Simulation summary

With HSEsol, we obtain for Mg3ZnO4 (space group Pm-3m) (+2.25% shear strain between [001] and [110]) a calculated direct gap E_g,dir of 5.075 eV.
With GLLB-SC, we obtain for AlGa5As6 (space group Cm) a calculated direct gap E_g,dir of 0.851 eV.
With DFT-PBE, we obtain for lithium orthotellurate (Li6TeO6) (space group R-3) (remark: doubtful) a calculated direct gap E_g,dir of 3.463 eV.
With DFT-HSE06, we obtain for ordered ZnS0.5Te0.5 (space group P3m1) a calculated direct gap E_g,dir of 1.316 eV.
Calculations on manganese selenate (MnSeO4) (space group Cmcm) (AFM, alternating (001) planes) with DFT-PBE yield a calculated direct gap E_g,dir of 1.131 eV.
With DFT-HSE06, we obtain for Al2CTe (space group R3m) (strained +1.5% in shear between [1-100] and [0001]) a calculated direct gap E_g,dir of 1.090 eV.
With DFT-PBE, we obtain for NaAg2PS4 (space group I-42m) (-3.6% axial strain in the [001] direction) a calculated direct gap E_g,dir of 2.116 eV.
With DFT-PBEsol, we obtain for AlB3P4 (space group P-43m) (+1.5% uniaxial deformation along [111], cell otherwise fixed) a calculated direct gap E_g,dir of 0.764 eV.
With DFT (LDA), we obtain for Al2PAs (space group P-4m2) a calculated direct gap E_g,dir of 1.309 eV.
Calculations on SnSSe (space group Cc) (-0.8% axial strain in the [010] direction) with PBE0 yield a calculated direct gap E_g,dir of 3.186 eV.
Calculations on magnesium hafnate (MgHfO3) (space group R32) with DFT-r2SCAN yield a calculated direct gap E_g,dir of 5.362 eV.
With r2SCAN+D3(BJ), we obtain for In3GaTeSe3 (space group Pm) (biaxial ε_∥ = -1.5%, (001) plane) a calculated direct gap E_g,dir of 0.927 eV.
Experiment gives InP (P63mc) a band gap of 1.42 eV (nanostructure, 300 K, photoluminescence). With GW (G₀W₀@PBE), we obtain for wurtzite indium phosphide (space group P6_3mc) a calculated direct gap E_g,dir of 1.338 eV.
With HSE06@PBE, we obtain for hafnium disulfide (HfS2) (space group P4_2/nmc) a calculated direct gap E_g,dir of 1.619 eV.
With DFT-PBE, we obtain for Y2Ni2BiSb (space group R3m) a calculated direct gap E_g,dir of 1.005 eV.
Calculations on scandium aluminate perovskite (space group Pnma) (biaxial ε_∥ = +1.5%, (010) plane) with DFT-HSE06 yield a calculated direct gap E_g,dir of 6.572 eV.